Computed values

AgAlSiTe4 (I-4), electrons by HSE06 + SOC → Seebeck coefficient at 600 K (doping 1e+18 per cm³) -490 μV/K, Seebeck coefficient at 600 K (doping 1e+19 per cm³) -295 μV/K, Seebeck coefficient at 600 K (doping 1e+20 per cm³) -125 μV/K, Seebeck coefficient at 600 K (doping 1e+21 per cm³) -58 μV/K
tetragonal Pd5ZnSe (P4/mmm, no. 123), electrons by r²SCAN + SOC (remark: The undoped crystal's own electrons and holes change the coefficient by 10 μV/K or more up to 10²¹ per cm³ at 300 K, up to 10²¹ at 600 K and up to 10²¹ at 900 K, and the second set's often at heavier doping and lower temperature too. Those values, of which some even have their sign reversed, hang on the overlap, and on giving electrons and holes the same relaxation time. r2SCAN can close a real gap. HSE06 gives these bands no gap) → Seebeck coefficient at 300 K (doping 1e+18 per cm³) 14 μV/K, Seebeck coefficient at 300 K (doping 1e+19 per cm³) 14 μV/K, Seebeck coefficient at 300 K (doping 1e+20 per cm³) 14 μV/K, Seebeck coefficient at 300 K (doping 1e+21 per cm³) 16 μV/K
orthorhombic magnesium selenate (Pnma, no. 62), evaluated at temperature T = 300 K by r²SCAN → frequency below which heat is carried (50%) 69 cm-1, frequency below which heat is carried (90%) 233 cm-1
monoclinic Ag2In2Te3S (C2, no. 5) by r²SCAN+rVV10 → mean phonon frequency (Ag) 74 cm-1, mean phonon frequency (In) 117 cm-1, mean phonon frequency (Te) 109 cm-1, mean phonon frequency (S) 242 cm-1
antiperovskite Ni3InN by r²SCAN → phonon energy below which half of the resistivity at 77 K lies 15 meV
orthorhombic calcium zirconate by r²SCAN → thermal expansion at 300 K (a) 2.9 ppm/K, thermal expansion at 300 K (b) 9.3 ppm/K, thermal expansion at 300 K (c) 12.9 ppm/K; vs expt.: linear thermal expansion coefficient 10.3 10⁻⁶/K, linear thermal expansion coefficient 15.1 10⁻⁶/K (along c, 298 to 1675 K, high-temperature X-ray diffraction)
rhombohedral CuGeAsSe (R3m, no. 160) by r²SCAN → rms displacement at 298 K (Se, c) 0.092 Å, rms displacement at 298 K (Se, perpendicular to c) 0.102 Å
Zn2InCr3S8 (R-3m), at 600 K by r²SCAN → lattice thermal conductivity within one 100 nm grain (a) 3.1 W/(m K), lattice thermal conductivity within one 100 nm grain (b) 3.1 W/(m K), lattice thermal conductivity within one 100 nm grain (c) 2.6 W/(m K)
K2ZrGe2O7 (C2/c) by r²SCAN → highest phonon frequency 919 cm-1, highest longitudinal phonon frequency at gamma 901 cm-1, mean phonon frequency 346 cm-1, Debye temperature of the mean phonon frequency 664 K, widest phonon gap 157 cm-1, zero point energy 64.4 meV/atom
tetragonal Cu2HgO4 (I41/a, no. 88), electrons by HSE06 + SOC → Seebeck coefficient at 900 K (doping 1e+18 per cm³) -705 μV/K, Seebeck coefficient at 900 K (doping 1e+19 per cm³) -507 μV/K, Seebeck coefficient at 900 K (doping 1e+20 per cm³) -310 μV/K, Seebeck coefficient at 900 K (doping 1e+21 per cm³) -124 μV/K
monoclinic Ca2MgSbO6 (P21/c, no. 14) by r²SCAN → mean on site force constant (Ca) 91 N/m, mean on site force constant (Mg) 132 N/m, mean on site force constant (Sb) 404 N/m, mean on site force constant (O) 168 N/m
Na2HPO4 (P21/c) by r²SCAN (remark: without LO-TO splitting) → highest zone-center phonon 2707 cm⁻¹
tetragonal CaCu2SiS4 (I-42m, no. 121) by r²SCAN (remark: signs depend on the cell's orientation) → second-harmonic coefficient (d14) -5.24 pm/V
orthorhombic Rb2Mn3S4 (Ibam, no. 72) by r²SCAN+rVV10 → vibrational free energy (50 K) 32 meV/atom, vibrational free energy (100 K) 28 meV/atom, vibrational free energy (200 K) 7 meV/atom, vibrational free energy (298 K) -23 meV/atom, vibrational free energy (600 K) -160 meV/atom, vibrational free energy (1000 K) -401 meV/atom
ZnBeGe2N4 (I-4), electrons by HSE06 + SOC → Seebeck coefficient at 300 K (doping 1e+18 per cm³) -328 μV/K, Seebeck coefficient at 300 K (doping 1e+19 per cm³) -147 μV/K, Seebeck coefficient at 300 K (doping 1e+20 per cm³) -40 μV/K
Na4Ga3Ge3O12(BH4) (P-43n), at 300 K by r²SCAN → frequency below which heat is carried in 100 nm grains (50%) 46 cm-1, frequency below which heat is carried in 100 nm grains (90%) 136 cm-1